{"formula": "zinc-blende GaBi", "sg": "F-43m", "xc": "DFT (PBEsol)", "average volume per atom [Å^3/atom]": 31.7}
{"formula": "Y3Pd4", "sg": "R-3", "case": "+3% [0001] uniaxial strain", "xc": "r2SCAN meta-GGA", "average volume per atom [Å^3/atom]": 20.8}
{"formula": "ScGaN2", "sg": "P3m1", "case": "+1.5% biaxial strain in the (11-20) plane", "xc": "DFT (PBEsol)", "average volume per atom [Å^3/atom]": 13.0}
{"formula": "Sn3S2Se", "sg": "P-3m1", "xc": "r2SCAN meta-GGA", "average volume per atom [Å^3/atom]": 25.3}
{"formula": "PbMgSeTe", "sg": "P3m1", "xc": "PET-MAD-S 1.6 (machine-learned potential)", "average volume per atom [Å^3/atom]": 36.6}
{"formula": "Ag3NbS4", "sg": "P-43m", "xc": "DFT (PBEsol)", "average volume per atom [Å^3/atom]": 26.1}
{"formula": "NiCu8Sb3", "sg": "I-4m2", "case": "-1% uniaxial strain along [001]", "xc": "DFT (PBEsol)", "average volume per atom [Å^3/atom]": 13.9}
{"formula": "KTlCr2F6", "sg": "Fm-3m", "case": "+2% biaxial strain in the (001) plane", "xc": "MACE-MPA-0 (machine-learned potential)", "remark": "doubtful: this method may have relaxed the cell to another structure than the given one", "average volume per atom [Å^3/atom]": 16.0}
{"formula": "Ti4Al2CN", "sg": "P-3m1", "case": "-0.5% [1-100] uniaxial strain", "xc": "DFT (PBEsol)", "average volume per atom [Å^3/atom]": 13.2}
{"formula": "W2MoN3", "sg": "P-6m2", "case": "under biaxial strain of -1% in the (0001) plane", "xc": "DFT (PBE)", "average volume per atom [Å^3/atom]": 10.3}
{"formula": "KSbF6", "sg": "P42/mcm", "xc": "DFT (PBEsol)", "average volume per atom [Å^3/atom]": 16.9}
{"formula": "Cd2SeTe", "sg": "P3m1", "xc": "PBE+rVV10L", "average volume per atom [Å^3/atom]": 32.3}
{"formula": "ScAlTe3", "sg": "P3m1", "xc": "PBE+D3(BJ)", "average volume per atom [Å^3/atom]": 30.2}
{"formula": "InScMn2O6", "sg": "P-3m1", "case": "under biaxial strain of -1.2% in the (0001) plane", "xc": "DFT (PBEsol)", "average volume per atom [Å^3/atom]": 11.0}
{"formula": "ZrWN2", "sg": "P-6m2", "xc": "DFT (PBEsol)", "average volume per atom [Å^3/atom]": 10.9}
{"formula": "AsNbO4", "sg": "Pnna", "xc": "MACE-MPA-0+D3(BJ) (machine-learned potential)", "average volume per atom [Å^3/atom]": 13.8}
{"formula": "Ga2TeSe", "sg": "R3m", "case": "+0.75% [1-100] uniaxial strain", "xc": "PBE+D3(BJ)", "average volume per atom [Å^3/atom]": 27.3}
{"formula": "InHg3O2", "sg": "Pmma", "xc": "MACE-MPA-0 (machine-learned potential)", "average volume per atom [Å^3/atom]": 21.8}
{"formula": "InScN2", "sg": "P3m1", "case": "P3m1 order with 38% unlike pairs", "xc": "PET-MAD-S 1.6 (machine-learned potential)", "average volume per atom [Å^3/atom]": 14.9}
{"formula": "BePb2S2Se", "sg": "P3m1", "xc": "r2SCAN meta-GGA", "average volume per atom [Å^3/atom]": 27.2}
{"formula": "LaBiSc2O6", "sg": "R32", "case": "P = 7.5 GPa", "xc": "CHGNet 0.3.0 (machine-learned potential)", "average volume per atom [Å^3/atom]": 12.8}
{"formula": "Hf3ZrO8", "sg": "P-4m2", "xc": "SevenNet-0 (machine-learned potential)", "average volume per atom [Å^3/atom]": 11.4}
{"formula": "wurtzite SiC", "case": "P = 5 GPa", "xc": "SevenNet-0 (machine-learned potential)", "average volume per atom [Å^3/atom]": 10.3, "experiment": "SiC (P63mc) at ambient pressure: volume 10.34 Å³/atom (diffraction)"}
{"formula": "C11b NbSi2", "xc": "optB88-vdW", "average volume per atom [Å^3/atom]": 15.2, "experiment": "NbSi2 (P6222): volume 14.60 Å³/atom (diffraction)"}